First-principles data

At the PET-OMAD-S+D3(BJ) (machine-learned potential) level, Ga4NP2As (I-42m) (strained +5.4% in shear between [110] and [001]) shows an energy relative to the unstrained cell of 11.59 meV/atom and a shear stress of 3.933 GPa. At the r2SCAN+D3(BJ)-ATM level, ordered Hf0.25Zr0.75O2 (P1) (remark: doubtful: it includes the strain energy of another functional's geometry) shows a formation energy of -3.78 eV/atom. As measured, unstrained SrFeO3 (Pm-3m) has a saturation moment per atom of 0.7 μB (in a saturating field, 4 K, pulsed-field magnetization along [111]). At the r2SCAN+rVV10 level, cubic strontium ferrate(IV) (+4.5% strain along [001], no Poisson relaxation) shows a net magnetic moment of 0.80 μB/atom. According to LAK, L12-ordered CrPt3 (remark: doubtful) has a mean Fermi velocity of 2.968 10⁵ m/s. At the DFT-HSE06 level, Ge5SSeTe3 (Cm) (biaxially strained by -2% in the (001) plane) shows a volume of 24.9 Å³/atom. At the MACE-MPA-0 (machine-learned potential) level, tantalum molybdenum indium carbide (TaMoInC) (P-3m1) (remark: without LO-TO splitting) shows a highest zone-center phonon frequency of 534 cm-1. According to DFT-PBEsol, MgMnO2 (P4/mmm) (remark: not the ground state) has a net magnetic moment of 1.14 μB/atom. At the DFT-HSE06 level, magnesium cadmium mercury selenide (Mg3Cd2HgSe6) (P3m1) (constrained to the Mg3Cd2HgS6 lattice) shows a calculated band gap of 1.83 eV. At the r2SCAN+D3(BJ)-ATM level, gallium(II) oxide (Immm) shows a mean electronic relative permittivity of 4.468 and a long-wavelength refractive index (mean over directions) of 2.114. At the PET-OMat-S (machine-learned potential) level, Ca2MgNSb (P4/mmm) shows a lowest optical phonon at the zone centre (negative if imaginary) of 65.64 cm⁻¹. According to DFT-HSE06, ScMnFe2Co2 (Imm2) (remark: doubtful: it relaxed to a cell whose proportions differ from the given one's by over 8%) has a calculated band gap of 0.00 eV. According to rVV10, SeS (P1) (remark: doubtful: it relaxed to a cell whose proportions differ from the given one's by over 8%; without LO-TO splitting) has a highest zone-center phonon frequency of 392 cm-1.